[r2SCAN+rVV10] triclinic TlAg3Te2 (P-1): calculated VBM–CBM gap = 0.67 eV
[r²SCAN] cubic trilithium vanadate (P-43m): calculated VBM–CBM gap = 4.90 eV [experiment: Li3VO4 (Pmn21): optical gap 3.87 eV (single crystal, UV-visible transmission edge)]
[r2SCAN+U] monoclinic sodium ferrite (C2/c): calculated VBM–CBM gap = 2.14 eV
[HSE] triclinic NiCoO2F (P-1): calculated VBM–CBM gap = 3.48 eV
[r2SCAN+U] trigonal KNiInF6 (P312): calculated VBM–CBM gap = 4.79 eV
[r2SCAN+D4] triclinic (C6H2O2Cl2)(Br2) (P-1): calculated VBM–CBM gap = 0.98 eV
[r²SCAN] tetragonal NaMn2AsO (P4mm): calculated VBM–CBM gap = 0.00 eV
[r²SCAN] orthorhombic Ca5SiAs2 (Cmcm): calculated VBM–CBM gap = 0.00 eV
[DD-RSH-CAM with spin-orbit coupling] orthorhombic KSr2ScSe4 (Cmmm): calculated VBM–CBM gap = 3.19 eV
[r²SCAN] orthorhombic Fe4Ni5Si3 (Imm2): calculated VBM–CBM gap = 0.00 eV
[r2SCAN+rVV10] rhombohedral CoAuO2 (R-3m): calculated VBM–CBM gap = 0.55 eV
[DD-r2SCANH with spin-orbit coupling] Li2Pd2PtO7 (C2/m): calculated VBM–CBM gap = 2.54 eV
[DD-r2SCANH with spin-orbit coupling] rhombohedral LiYTe2 (R-3m): calculated VBM–CBM gap = 1.63 eV
[r2SCAN+U+rVV10] triclinic LuCrF5 (P-1): calculated VBM–CBM gap = 3.42 eV
[HSE] tetragonal Cs3Zn2F7 (I4/mmm): calculated VBM–CBM gap = 6.77 eV
[HSE] monoclinic Pd2SeS3 (Cc): calculated VBM–CBM gap = 1.73 eV